Simulation summary

According to r2SCAN, GaBNP (P3m1) has a calculated energy gap of 0.00 eV.

According to HSE06@PBE, Si<sub>3</sub>Ge<sub>3</sub>N<sub>8</sub> (Pm) (+2.25% biaxial (010) strain at constant perpendicular cell length) has a calculated energy gap of 4.10 eV.

According to GW (G0W0 from LDA), wurtzite zinc monoxide has a calculated energy gap of 2.20 eV. Experimentally, it has a band gap of 3.37 eV (300 K).

According to HSE06, tetragonal barium dioxide has a calculated energy gap of 3.85 eV.

According to HSE06, anatase titanium(IV) oxide (at p = 4 GPa) has a calculated energy gap of 3.54 eV. As measured, TiO2 (anatase, I41/amd) at ambient pressure has a band gap of 3.28 eV (commercial powder, 9 m2/g).

According to PBEsol, Sn<sub>3</sub>Si<sub>3</sub>C<sub>4</sub>Ge<sub>2</sub> (Cm) ((001) plane strained biaxially by +3%) has a calculated energy gap of 0.00 eV.

According to r²SCAN+D3(BJ), wurtzite cadmium monosulfide has a calculated energy gap of 1.64 eV. When it is measured, the band gap is 2.42 eV (bulk).

According to r2SCAN, IrCu<sub>3</sub>N (Pm-3m) has a calculated energy gap of 0.00 eV.

At the HSE06 level, BaPbV<sub>2</sub>Se<sub>6</sub> (P-6m2) shows a calculated energy gap of 0.00 eV.

According to LDA (VWN), CsPbI3 (Pm-3m) has a calculated energy gap of 1.17 eV.

At the PBE level, Fe2AsBr (P-6m2, hexagonal) shows a calculated energy gap of 0.00 eV.

According to HSE06, marcasite FeS2 (Pnnm) (+3% biaxial strain in the (001) plane, other dimensions held) has a calculated energy gap of 1.95 eV.

At the HSE06@PBE level, Ga<sub>4</sub>N<sub>3</sub>P (Imm2) shows a calculated energy gap of 1.05 eV.

At the HSE06@PBE level, ferroelectric lithium metatantalate (R3c) ((0001) plane strained biaxially by -3%) shows a calculated energy gap of 5.73 eV. As measured, unstrained LiTaO3 (R3c) has a band gap of 4.7 eV.

At the HSE06 level, NbP (P63/mmc) (started as NiAs type) shows a calculated energy gap of 0.00 eV. As measured, NbP (I41md) has a band gap of 0 eV (a metal, no gap).

At the LDA level, NbW<sub>3</sub>SSe<sub>7</sub> (P3m1) shows a calculated energy gap of 0.00 eV.

At the WC level, orthorhombic tridymite (SiO2) (C2221) (+1.5% uniaxial strain along [100]) shows a calculated energy gap of 5.82 eV. When unstrained SiO2 (amorphous, fused silica) is measured, the band gap is 9.0 eV (298 K).

According to PBEsol, PdAuSn<sub>8</sub> (C222) ((010) plane strained biaxially by -0.8%) has a calculated energy gap of 0.00 eV.

According to AM05, TiRuPt<sub>2</sub>Si<sub>8</sub> (P2/m) (at p = 4 GPa) has a calculated energy gap of 0.00 eV.

At the r2SCAN level, BaAlSi (P-6m2) (-1.5% biaxial (0001) strain at constant perpendicular cell length) shows a calculated energy gap of 0.00 eV.

According to LDA, MgCdS<sub>2</sub> (P3m1) (at the lattice parameters of MgCdSe<sub>2</sub>) has a calculated energy gap of 1.32 eV.

At the HSE06@PBE level, Zr3GeO8 (Pmmm) (+1% uniaxial strain along [010]) shows a calculated energy gap of 3.07 eV.

According to PBE0@PBE, zincblende hafnium(IV) carbide ([111] axis strained by +2.4%, remaining dimensions unchanged) (remark: doubtful: the step to a band edge, which was taken from another method's bands, may not hold here) has a calculated energy gap of 1.57 eV.

According to HSE06+D3(BJ), AlIn3PAs3 (Pm) (at 6 GPa) has a calculated energy gap of 1.53 eV.